Simulation summary

SnGe2Te3 in P3m1, trigonal was studied in r2SCAN+rVV10, where its bulk modulus equals 37 GPa.

calcium titanium oxide (CaTi2O5) in Cmcm, orthorhombic was studied in HSEsol, where its net magnetic moment equals 0.00 μB per atom.

AuIn5Te8 in P-42m (temperature: 600, bands: hse06, carriers: holes, doping: 19) was studied in strained cells' stresses (r2SCAN+rVV10), where its longitudinal modulus, as AMSET was given it equals 52 GPa.

Within DFT-r2SCAN, Zr4O9 in P1, triclinic is found to have a computed Kane energy of the transition across the least direct gap of 0.25 eV.

intermetallic Y2Cu3Zn8Al6 in R-3m, rhombohedral was studied in DFT-r2SCAN, where its energy above competing phases equals 14 meV/atom and its states at Fermi level equals 0.18 per eV per atom.

Ti3ZnBi2Sr2O12 in Pc, monoclinic was studied in DFT-r2SCAN, where its density equals 6.44 g/cm³ and its cohesive energy equals 5.58 eV/atom.

Al3O3N in R-3m, rhombohedral was studied in DFT-r2SCAN, where its computed band gap equals 4.99 eV.

Within DFT-HSE06, Hg3As2Se6 in I-43m, cubic is found to have a computed least direct gap of 2.17 eV and a computed band gap with spin-orbit coupling of 2.17 eV.

Within r2SCAN+U, bismuth scandium molybdenum oxide (Bi7ScMo6O30) in R-3, rhombohedral is found to have a density of 7.19 g/cm³ and an energy above competing phases of 61 meV/atom.

Within anisotropic Eliashberg theory in r2SCAN, scandium magnesium ruthenium hydride (ScMgRuH6) in F-43m, cubic (spin-orbit: if heavy) is found to have a superconducting temperature by anisotropic Eliashberg theory in r2SCAN, with any correction for spin-orbit coupling of 35.8 K.

Nb4CN2 in P2/m, monoclinic was studied in DFT-r2SCAN, where its net magnetic moment equals 0.00 μB per atom.

GeSi2As in P-3m1, trigonal was studied in r2SCAN+D4, where its bulk modulus equals 47 GPa.

the (11-20) TiSi2C3 surface in R3m, rhombohedral was studied in DFT-r2SCAN, where its ionization potential equals 5.19 eV.

vanadium tungsten boride (VW2B6) in R-3m, rhombohedral was studied in DFT-r2SCAN, where its volume equals 8.7 Å³ per atom.

FeN4 in P-1 was studied in DFT-r2SCAN, where its plasma energy in r2SCAN equals 1.77 eV, its resistivity at 300 K of a square wire 8 nm wide in r2SCAN equals 97.0 μΩ cm, its phonon-limited resistivity at 77 K by Ziman's formula in r2SCAN equals 1.62 μΩ cm, its Drude lifetime of the electrons at 300 K in r2SCAN equals 32.2 fs, its rise of the phonon-limited resistivity with temperature at 300 K equals 0.549 % per K and its ratio of the highest to the lowest resistivity by direction in r2SCAN equals 4.57.

Within r2SCAN+rVV10, Sc2TeS2 in Immm, orthorhombic is found to have a formation energy of -1.93 eV per atom.

intermetallic TiIr2Be in Fm-3m, cubic was studied in DFT-PBEsol, where its computed band gap equals 0.00 eV.

A (0001)-oriented surface of copper(II) sulfide (CuS) in R-3m, rhombohedral was studied in DFT-r2SCAN, where its surface energy equals 0.29 J/m².

Within r2SCAN+rVV10, from the optical spectrum, HgGeSe in P21/m is found to have a plasma energy of the free electrons of 3.18 eV.

calcium tin telluride (CaSnTe2) in C2/c, monoclinic was studied in DFT-HSE06, where its computed least direct gap equals 1.80 eV and its computed band gap with spin-orbit coupling equals 1.57 eV.

PdTl2As4Se6S2 in P-1, triclinic was studied in Boltzmann equation in r2SCAN+rVV10, where its share of the lattice thermal conductivity that is tunnelling between modes at 300 K by the Boltzmann equation in r2SCAN equals 25.30 %, its ratio of the best direction's lattice thermal conductivity to the worst's at 300 K by the Boltzmann equation in r2SCAN equals 2.77, its lattice thermal conductivity in its worst direction at 300 K by the Boltzmann equation in r2SCAN equals 0.24 W/(m K), its mean width of the phonons, as a share of their frequency, at 300 K by the Boltzmann equation in r2SCAN equals 4.01 % and its mean lattice thermal conductivity in r2SCAN with dispersion forces at 300 K equals 0.45 W/(m K).

Within DFT-HSE06, perovskite potassium tantalate (temperature: 300) is found to have a lattice thermal conductivity in its best direction at 300 K by the Boltzmann equation in HSE06 of 6.43 W/(m K), a mean lattice thermal conductivity with one isotope of each element at 300 K by the Boltzmann equation in HSE06 of 6.46 W/(m K), a share of the heat-carrying phonons' scattering that is by four-phonon collisions at 300 K by the Boltzmann equation in HSE06 of 31.8 %, a free path beyond which half of the heat is carried at 300 K by the Boltzmann equation in HSE06 of 3.5 nm, a lattice thermal conductivity along a at 300 K by the Boltzmann equation in HSE06 of 6.43 W/(m K) and a lattice thermal conductivity along b at 300 K by the Boltzmann equation in HSE06 of 6.43 W/(m K). In experiments on it, the thermal conductivity is 13.4 W/(m K) (300 K, 3-omega).

Within DFT-r2SCAN, CaAsP2 in P-1 is found to have a formation energy of -0.69 eV per atom.

magnesium beryllium selenide (MgBeSe2) in P3m1, trigonal was studied in r2SCAN+rVV10, where its computed least direct gap equals 2.86 eV.

Ag2ZnIn7 in I4/mmm was studied in DFT-r2SCAN, where its density equals 7.59 g/cm³, its energy above competing phases equals 51 meV/atom, its cohesive energy equals 2.40 eV/atom and its states at Fermi level equals 0.39 per eV per atom.

iron zinc gallium germanide (Fe2ZnGa4Ge) in Pnnm, orthorhombic was studied in DFT-r2SCAN, where its shear modulus equals 72 GPa and its Young's modulus equals 179 GPa.

Within Boltzmann equation in r2SCAN, with Sr's mass set to 40.1, ordered Sr0.5Ca0.5O in R-3m, rhombohedral (temperature: 300, grain: 20, mass of: Sr, mass: 40.1) is found to have a mean lattice thermal conductivity at 300 K by the Boltzmann equation in r2SCAN, with one element's mass changed of 13.45 W/(m K), a lattice thermal conductivity in its best direction at 300 K by the Boltzmann equation in r2SCAN, with one element's mass changed of 14.32 W/(m K), a lattice thermal conductivity in its worst direction at 300 K by the Boltzmann equation in r2SCAN, with one element's mass changed of 13.01 W/(m K), a ratio of the best direction's lattice thermal conductivity to the worst's at 300 K by the Boltzmann equation in r2SCAN, with one element's mass changed of 1.10, a mean lattice thermal conductivity with one isotope of each element at 300 K by the Boltzmann equation in r2SCAN, with one element's mass changed of 13.70 W/(m K) and a mean width of the phonons, as a share of their frequency, at 300 K by the Boltzmann equation in r2SCAN, with one element's mass changed of 2.03 %.

platinum gold sulfide (PtAu2S4) in Fmmm, orthorhombic was studied in r2SCAN+rVV10, where its computed least direct gap equals 0.96 eV.

Zn4BiSb7O16 in Pm, monoclinic was studied in r2SCAN+rVV10, where its bulk modulus equals 59 GPa.

Within r2SCAN with the gap of HSE06, with independent particles, iron tin sulfide (Fe2SnS4) in P-42m, tetragonal is found to have a film's extinction coefficient k at 193 nm of 0.93 and a film's refractive index n at 193 nm of 2.09.

strontium lead titanium oxide (SrPbTi2O6) in Fm-3m, cubic (gap: HSE06, wavelength: 248, period: 100, width: 30, height: 150) was studied in an index that was given by hand (remark: with an index that was given by hand), where its wire-grid extinction ratio at 248 nm equals 44.3 dB, its wire-grid transmittance at 248 nm equals 42 %, its film's refractive index n at 248 nm equals 2.63 and its film's extinction coefficient k at 248 nm equals 1.71.

Within DFT-r2SCAN, Th6AsS4 in C2/m, monoclinic is found to have a contrast of the reflectance between polarisations at 633 nm of 5 points, a mean ε2 of the transitions between bands from 800 to 2500 nm of 48.3, a mean absorption of a small sphere in water from 700 to 1350 nm of 4.5 μm² per μm³ and a mean absorption of a small sphere in water from 400 to 700 nm of 37.6 μm² per μm³.